First-principles data

Q: What does rigid-ion Morse (force field) give for BaSrTi₂O₆ (BST50) in Fm3̄m (7.5 GPa)?
A: The volume is 12.0 Å³/atom.

Q: What does GGA-PBE give for Ag3 Bi2 Cu3 in Pmm2 (biaxially strained by -1.5% in the (001) plane)?
A: The lattice constant a is 4.395 Å, the lattice constant b is 5.718 Å, the lattice constant c is 6.066 Å, the density is 10.15 g/cm³, the mean distance to the nearest neighbour is 2.735 Å and the shortest distance from Ag to its first shell of neighbours is 2.675 Å.

Task: estimate the GGA-PBE result for Al3 In1 Sb4 in R3m.
Answer: energy of formation -0.17 eV/atom

Task: estimate the PET-OMat-S (machine-learned potential) result for CaMn2SbBi in P3m1.
Answer: shear modulus (Hill average) 13.96 GPa, Young's modulus (Hill average) 36.38 GPa, elastic constant C11 56.58 GPa, elastic constant C12 20.81 GPa, elastic constant C13 16.60 GPa and elastic constant C33 56.24 GPa

Task: estimate the HSE result for Al1 N3 Sc1 Y1 in P3m1 (biaxially strained by -2.4% in the (101̄0) plane).
Answer: computed smallest direct gap 2.463 eV

Q: What does EAM (force field) give for Co2 Fe3 in Fmmm?
A: The volume is 11.5 Å³/atom.

Task: estimate the r2SCAN+D3(BJ) result for Al1 B3 N4 in Imm2.
Answer: mean electron mass 0.70 m_e

Task: estimate the PET-OMat-S (machine-learned potential) result for Be1 Cd2 Mg1 Se4 in Pmm2.
Answer: lowest optical phonon at the zone centre (negative if imaginary) 44.80 cm⁻¹

Task: estimate the HSE06@PBE result for Al1 B5 N6 in P31m.
Answer: computed band gap 6.53 eV

Task: estimate the PET-OMat-S (machine-learned potential) result for Ag1 Cr1 Te2 in P3̄m1 (remark: without LO-TO splitting).
Answer: top optical phonon 186 cm-1

Q: What does DFT-LDA give for Bi1 O6 Sr2 Ti1 in P4/mmm (remark: doubtful: it includes the strain energy of another functional's geometry)?
A: The energy of formation is -2.70 eV/atom.

Task: estimate the r2SCAN+rVV10 result for Al1 B2 N3 in R32.
Answer: volume 9.9 Å³/atom

Task: estimate the DFT-LDA result for CsTlCl₃ (cesium thallium trichloride) in Fm3̄m (remark: doubtful: the gap is so narrow that the bands may be inverted).
Answer: mean electron mass 0.19 m_e

Task: estimate the GGA-PBE result for Ag1 Cu3 Ni2 Sn2 in R3m (2.5 GPa).
Answer: lattice constant a 4.342 Å, lattice constant c 21.35 Å, density 9.334 g/cm³, mean distance to the nearest neighbour 2.597 Å, shortest distance from Sn to its first shell of neighbours 2.594 Å and longest distance from Sn to its first shell of neighbours 3.205 Å

When unstrained ZnSe (zincblende, F-43m) is measured, the band gap is 2.67 eV.
Q: What does HSE06@PBE give for zinc-blende ZnSe in F-43m (-1.5% biaxial strain in the (110) plane)?
A: The computed smallest direct gap is 2.376 eV.

Q: What does GGA-PBE give for PbCd2S3 in Cc (P1 order)?
A: The energy of formation is -0.54 eV/atom.

Task: estimate the GGA-PBEsol result for ZrTi7Si8 in Pmmm (+2% uniaxial strain along [100], other dimensions held).
Answer: density of states within about 0.4 eV of the Fermi level 0.593 states/eV per atom and uniaxial stress, positive in tension 3.296 GPa

Q: What does HSE06@PBE give for Al1 In2 N3 in Cmc2₁?
A: The computed smallest direct gap is 1.848 eV.

Task: estimate the GGA-PBEsol result for As5 In6 P1 in P3m1 (biaxially strained by -2.4% in the (0001) plane).
Answer: lowest optical phonon at the zone centre (negative if imaginary) 26.87 cm⁻¹

Q: What does MACE-MPA-0 (machine-learned potential) give for MnTe (manganese(II) telluride) in P6₃/mmc (biaxially strained by +2% in the (112̄0) plane)?
A: The energy relative to the unstrained cell is 2.977 meV/atom and the mean in-plane stress, positive in tension is 1.002 GPa.

Task: estimate the EAM (force field) result for Cu2 Ni1 Pt1 in R3m.
Answer: lowest optical phonon at the zone centre (negative if imaginary) 60.85 cm⁻¹

Experimentally, ZrSiO4 (I41/amd) has a volume of 10.97 Å³/atom (diffraction).
Q: What does GGA-PBEsol give for ZrSiO₄ (zirconium orthosilicate) in P4̄m2?
A: The volume is 10.0 Å³/atom.

Q: What does GGA-PBE give for K₃SbS₄ (potassium thioantimonate) in R3c?
A: The mean electron mass is 0.56 m_e.

Task: estimate the GGA-PBE result for Pb1 Sc2 Te4 in Pnma.
Answer: energy of formation -0.96 eV/atom

Q: What does GGA-PBEsol give for LiMnRhO4 in Imma?
A: The volume is 10.1 Å³/atom.

Task: estimate the WC result for Ge1 Hf1 Si1 Zr1 in Pm.
Answer: density of states within about 0.2 eV of the Fermi level 0.310 states/eV per atom

Q: What does r²SCAN give for HgGa2S4 in P-42m (remark: doubtful)?
A: The hole mass (harmonic mean over directions) is 0.862 m_e.

Task: estimate the PET-MAD-S 1.6 (machine-learned potential) result for Be2 Cd2 Hg1 Se5 in P3m1.
Answer: energy of formation -0.61 eV/atom

Experiment gives Cs2 O9 V4 (P42/m) a = 5.727, c = 15.052 Å (X-ray diffraction).
Task: estimate the PBE+U result for Cs2 O9 V4 in P4₂/m.
Answer: lattice constant a 5.853 Å and lattice constant c 15.61 Å

Q: What does GW (G0W0 from PBE) give for vacancy-ordered double perovskite rubidium hexachloroplatinate(IV)?
A: The computed band gap is 4.15 eV.

Task: estimate the GGA-PBE result for SrPt2As2 in P4/nmm (+1.5% uniaxial strain along [100]).
Answer: energy relative to the unstrained cell 0.847 meV/atom and uniaxial stress, positive in tension 1.010 GPa

Task: estimate the MACE-MPA-0 (machine-learned potential) result for Pb2SSe in C2/m (remark: without LO-TO splitting).
Answer: top optical phonon 236 cm-1